First-principles data

## Li2GeO3 (space group #15)
HSE results
atomic volume: 8.4 A^3/atom
experimental value: Li2GeO3 (Cmc21): volume 10.66 Å³/atom (diffraction)

## BeCdSi2Sb4 (space group #82)
r²SCAN results
atomic volume: 27.4 A^3/atom

## Ag2HgSnTe3S (space group #8)
r2SCAN+rVV10 results
atomic volume: 30.7 A^3/atom

## Bi2AsS2 (space group #12)
r2SCAN+rVV10 results
atomic volume: 25.7 A^3/atom

## Sr3Y(BO3)3 (space group R-3)
HSE results
atomic volume: 13.2 A^3/atom

## Li4PbMnO6 (space group #15)
r2SCAN+U results
atomic volume: 9.7 A^3/atom

## CaS (space group F-43m)
r²SCAN results
atomic volume: 31.0 A^3/atom
experimental value: CaS (Fm-3m): volume 23.03 Å³/atom (diffraction)

## Sc2ZrCd (space group #123)
r²SCAN results
atomic volume: 22.9 A^3/atom

## Fe4Ni3 (space group I4/mmm)
r²SCAN results
atomic volume: 11.3 A^3/atom

## PbTi2O6 (space group #60)
r2SCANh results
atomic volume: 11.1 A^3/atom

## 2H-GaSb
r²SCAN results
atomic volume: 28.8 A^3/atom

## Ga11O15N (space group #1)
r²SCAN results
atomic volume: 10.3 A^3/atom

## Ag2HgGeTeS3 (space group Cm)
r2SCANh results
atomic volume: 24.9 A^3/atom

## calcite-type ScBO3 (space group R-3c)
r2SCAN0 results
atomic volume: 9.9 A^3/atom
experimental value: volume 9.93 Å³/atom (diffraction)

## ZrNb4C4 (space group #87)
r²SCAN results
atomic volume: 12.8 A^3/atom

## Zn3Al2O6 (space group #160)
r²SCAN results
atomic volume: 10.4 A^3/atom

## Ba3SeO6 (space group #12)
HSEsol results
atomic volume: 15.2 A^3/atom

## SrPd3O6 (space group #65)
r²SCAN results
atomic volume: 12.1 A^3/atom

## CuCdAlS3 (space group #21)
r2SCAN+rVV10 results
atomic volume: 20.2 A^3/atom

## CuAu-I-type GaSb0.5As0.5
HSEsol results
atomic volume: 25.1 A^3/atom

## Rb2ZnSnTe4 (space group #121)
r2SCAN+rVV10 results
atomic volume: 34.6 A^3/atom

## half-Heusler YPtBi
GGA-PBEsol results
atomic volume: 24.5 A^3/atom

## Sc3TaN4 (space group #194)
r²SCAN results
atomic volume: 11.0 A^3/atom

## Nb2MoOs (space group #225)
r²SCAN results
atomic volume: 16.3 A^3/atom